TlCdAsBr6 (P312) | r2SCAN-L | hole mass (harmonic mean over directions): 1.560 m_e
Au4InSnSb2 (100) (I4/mmm), slab thickness = 5.6 Å | DFT (PBEsol) | surface energy: 0.5 J/m2
IrRhZn4Si2 (11-20) (P-6m2), slab thickness = 4.0 Å | hybrid DFT (HSE06) (remark: doubtful: it includes the strain energy of another functional's geometry) | surface energy: 1.6 J/m2
MnFe2Ni2 (R-3m) | AM05 | density of states within about 0.4 eV of the Fermi level: 1.248 states/eV per atom | spin polarisation near the Fermi level: -25.78 % | largest spin moment on one atom: 2.971 μB
Y2Al3Si2 (C2/m), Hf-on-Y substitution, substituted fraction x = 1/8 | HISS | density of states within about 0.4 eV of the Fermi level: 0.215 states/eV per atom
GeS (P3m1), two-dimensional (2D) nanosheet, 1 monolayer | r2SCAN+rVV10 | theoretical band gap: 2.8 eV; vs experiment: GeS (Pnma): band gap = 1.6 eV (nanostructure, 60 layers, absorption edge)
Ti3FeS6 (P-31c), neutral Fe on the Ti site (site 1 of 2), calculated in a cell of 40 atoms | PBEsol+DMFT | largest lasting moment of a d shell in the paramagnet: 3.014 μB | largest instantaneous moment of a d shell: 3.147 μB
Pb3Sn3SeTe5 (P2/m) | DFT (r2SCAN) | volume: 33 Å³/atom
GeSi3C (11-20) (R-3m), slab thickness = 7.2 Å | r2SCAN+SOC | work function: 4.9 eV
Ta4InSe4S4 (F-43m) | PET-MAD-S 1.6 (machine-learned potential) (remark: without LO-TO splitting) | top optical phonon: 363 cm-1
Si8Ge5Sn3 (P3m1), neutral Ge vacancy (site 5 of 5), calculated in a cell of 64 atoms | vdW-DF-C09 (remark: doubtful: the moment doesn't fit the electron count, so bands are partly filled on this k-mesh) | net spin moment of the cell: 0.661 μB | largest spin moment on one atom: 0.233 μB
Ga6PSb5 (P3m1), neutral Ga vacancy (site 6 of 6), supercell size: 36 atoms, reference: pure elements | r2SCAN+D3(BJ) (remark: doubtful) | defect formation energy: 2.1 eV
beta-NiMn, W-on-Mn substitution, 12.5% W substitution | HISS | density of states within about 0.4 eV of the Fermi level: 0.150 states/eV per atom | spin polarisation near the Fermi level: 99.47 % | net spin moment of the cell: 39 μB | largest spin moment on one atom: 4.222 μB
BaCaZnS3 (Cmcm), Hg substituting for Zn, 1 in 6 | AM05 (remark: doubtful: it includes the strain energy of another functional's geometry) | substitution energy: 0.9 eV
LaNiRhSn2 (P4/nmm) | OFR2 | density of states within about 0.2 eV of the Fermi level: 0.523 states/eV per atom
La4Ru4SnGeSi2 (I4mm) | r2SCAN+SOC | density of states within about 0.4 eV of the Fermi level: 0.679 states/eV per atom | energy of mixing from La2Ru2GeSi and La2Ru2SnSi in the P4mm structure: 8.243 meV/atom
Nb2MoAl3N6 (P3m1), neutral Al vacancy (site 3 of 3), 48-atom cell, from the pure elements | PET-OMat-S (machine-learned potential) | defect formation energy: 6.2 eV
MgPb2S2Se (P3m1), neutral S vacancy (next to 6 Pb), calculated in a cell of 24 atoms | HISS+SOC | theoretical widest gap near the Fermi level: 0.746 eV | theoretical gap between filled and empty levels: 0.746 eV
CaIrGa6 (P4/mmm) | DFT (r2SCAN) | lattice constant a: 4.233 Å | lattice constant c: 8.338 Å | density: 7.232 g/cm³ | mean distance to the nearest neighbour: 2.598 Å | mean distance from Ga to its 5 nearest neighbours: 2.614 Å
Ra2LuMoO6 (Fm-3m) | hybrid DFT (HSE06) | density of states within about 0.4 eV of the Fermi level: 0.358 states/eV per atom
HfZrTi2N4 (P4/mmm), neutral Hf vacancy, calculated in a cell of 32 atoms | r2SCAN+SOC | density of states within about 0.4 eV of the Fermi level: 0.344 states/eV per atom
NbRh2Pt (P4/mmm), neutral Pt vacancy, supercell size: 32 atoms, reference: pure elements | hybrid DFT (HSE06) (remark: doubtful: it includes the strain energy of another functional's geometry) | defect formation energy: 3.3 eV
Hf2ZrTiTe8 (C2/m), two-dimensional (2D) nanosheet, 1 monolayer | rVV10 | cleavage energy: 0.4 J/m2
FePt5 (P-62m), (10-10) surface, 16.5 Å film | HSE03 (remark: doubtful: it includes the strain energy of another functional's geometry) | surface energy: 2.1 J/m2